Crystal & Space group & Case & experiment & Method & Remark & Result \\
\hline
MnCoNi & P3m1 & +3% biaxial strain in the (0001) plane, other dimensions held & - & PBEsol & - & mean density of states in a window of roughly ±0.2 eV centred on EF 1.507 states/eV per atom; average Fermi velocity 2.558 10⁵ m/s; spin polarisation in the vicinity of the Fermi level 3.35 %; maximum atom-resolved spin moment 1.022 μB; mean in-plane normal stress in the tension-positive convention 16.25 GPa \\
CaH2 & P42/mnm & at 16 GPa & - & PBE & - & frequency of the lowest Γ-point optical mode (negative values denote imaginary frequencies) -563.4 cm-1 \\
Si2CGe & P3m1 & at 12 GPa & - & r²SCAN & - & calculated bandgap 0.00 eV \\
Lu4Ag2LiCuS8 & Cm, monoclinic & -2.25% biaxial strain in the (001) plane & - & PBEsol & - & orientationally averaged effective hole mass (harmonic average) 0.525 mₑ; mean in-plane normal stress in the tension-positive convention -3.017 GPa \\
zinc-blende ZnS & F-43m & - & highest zone-centre phonon = 277 cm⁻¹ (Raman scattering at room temperature) & WC & without LO-TO splitting & top zone-centre optical mode 278 cm-1 \\
Pb2HfRuO6 & P4/mmm & - & - & PBEsol & - & formation energy from the elements -1.74 eV atom⁻¹ \\
CaMg2Bi2 & P-3m1, trigonal & - & - & r²SCAN & - & elastic stiffness constant C33 68.21 GPa; elastic stiffness constant C44 26.85 GPa; ν_VRH 0.226; longitudinal acoustic velocity (polycrystalline average) 3.628 km s⁻¹; polycrystalline transverse sound velocity 2.159 km s⁻¹; Debye temperature (elastic) 228.9 K \\
zinc-blende AlAs & F-43m & - & smallest direct gap = 2.95 eV (zincblende, 300 K) & PBE & - & calculated direct band gap 1.975 eV \\
HfZrS2Se2 & - & atomically thin sheet, +0.75% biaxial strain in its plane & - & PBE & - & calculated bandgap 0.80 eV \\
14H-SiC & P3m1, trigonal & - & SiC (α, P63mc): band gap = 3.1 eV (0 K) & HSE06@PBE & - & calculated bandgap 2.75 eV \\
NaCu4Se3 & P4/mmm, tetragonal & - & - & r²SCAN & doubtful & c 9.708 Å \\
In2Ga3AlP6 & P3m1, trigonal & on the lattice of In2Ga3AlAs6 & - & PBEsol & - & GH 38.41 GPa; VRH-averaged elastic modulus E 89.38 GPa; elastic stiffness constant C11 98.64 GPa; elastic stiffness constant C12 19.04 GPa; elastic stiffness constant C13 13.15 GPa \\
SrAl2TiO6 & R32, rhombohedral & - & - & r²SCAN & - & conduction-band effective mass 1.51 mₑ \\
zinc-blende ZnTe & - & +2.4% biaxial strain in the (001) plane & unstrained ZnTe (cubic, F-43m): electron mass = 0.122 m_e & WC & - & conduction-band effective mass 0.06 mₑ \\
SrCr3Bi4O12 & Im-3, cubic & - & - & PBE+U & - & maximum atom-resolved spin moment 3.610 μB \\
Pb2TiTaO6 & P4/mmm, tetragonal & - & - & TPSS & - & mean density of states in a window of roughly ±0.2 eV centred on EF 0.288 states/eV per atom; spin polarisation in the vicinity of the Fermi level 24.93 % \\
MgCdZnO3 & Cm, monoclinic & +1% biaxial strain in the (001) plane & - & HSE06@PBE & - & calculated bandgap 2.30 eV \\
Ti3C2Ge & P63/mmc & -1.6% biaxial strain in the (0001) plane & - & PBEsol & - & strain energy per atom 9.446 meV atom⁻¹; mean in-plane normal stress in the tension-positive convention -7.044 GPa \\
PbNaAgSnSe4 & C2, monoclinic & at 2 GPa & - & HSE06@PBE & - & calculated bandgap 1.66 eV \\
Sr2MnFeO6 & P4/mmm & - & - & PBE & - & total magnetic moment per atom 0.66 Bohr magnetons per atom \\
SrTl & Pm-3m, cubic & - & - & r²SCAN & without LO-TO splitting & top zone-centre optical mode 91 cm-1 \\
InBAs2 & P-4m2, tetragonal & - & - & r²SCAN & doubtful: the gap is so narrow that the bands may be crossed or inverted & calculated direct band gap 0.066 eV \\
PtNi3 & C2/m, monoclinic & - & - & SevenNet-0 (machine-learned potential) & - & average volume per atom 12.2 A^3/atom \\
HfW2Si6 & C2/m & - & - & r²SCAN & - & average of the 10 shortest interatomic distances from the Hf site 2.748 Å \\
LaZrNO2 & Pmma, orthorhombic & at 10 GPa & - & r²SCAN & - & conduction-band effective mass 0.53 mₑ \\
zinc-blende CdS & F-43m & -1% uniaxial strain along [001] & CdS (F-43m): highest zone-centre phonon = 246 cm⁻¹ (film, 4.1 nm, 100 K, in situ resonant Raman) & PBEsol & without LO-TO splitting & top zone-centre optical mode 236 cm-1 \\
Ta3Ti2C5 & C2/m, monoclinic & - & - & r²SCAN & - & calculated density 10.76 g cm⁻³; mean nearest-neighbor separation 2.186 Å; lattice parameter a 9.871 Å; length of lattice vector b 4.424 Å; c 6.980 Å; interaxial angle β in the conventional cell 135.0 deg \\
Y2ScGaN4 & P4mm, tetragonal & - & - & PET-OMAD-S (machine-learned potential) & without LO-TO splitting & top zone-centre optical mode 735 cm-1 \\
AuCu3OS & R3m, rhombohedral & - & - & PBE & doubtful & orientationally averaged effective hole mass (harmonic average) 0.496 mₑ; ν_VRH 0.474; longitudinal acoustic velocity (polycrystalline average) 3.630 km s⁻¹; polycrystalline transverse sound velocity 0.799 km s⁻¹; Debye temperature (elastic) 104.5 K \\
CaCuO2 & P4/mmm, tetragonal & -3% biaxial strain in the (100) plane & unstrained CaCuO2 (tetragonal, P4/mmm): a = 3.85, c = 3.16 Å & PBEsol & - & c 3.059 Å; calculated density 5.094 g cm⁻³; mean nearest-neighbor separation 2.015 Å; d_min(Ca–first shell) 2.404 Å; largest Ca–ligand distance in the first coordination shell 2.477 Å; strain perpendicular to the (100) plane 1.896 % \\
Heusler MnPd2Sb & Fm-3m & - & ordered moment = 4.4 μB (for Mn, magnetic and neutron diffraction study) & LDA & - & mean density of states in a window of roughly ±0.2 eV centred on EF 0.453 states/eV per atom; average Fermi velocity 5.210 10⁵ m/s; spin polarisation in the vicinity of the Fermi level -16.46 %; maximum atom-resolved spin moment 3.855 μB \\
Zn2AsI & R3m, rhombohedral & - & - & r2SCAN+D3(BJ) & - & orientationally averaged effective hole mass (harmonic average) 0.190 mₑ \\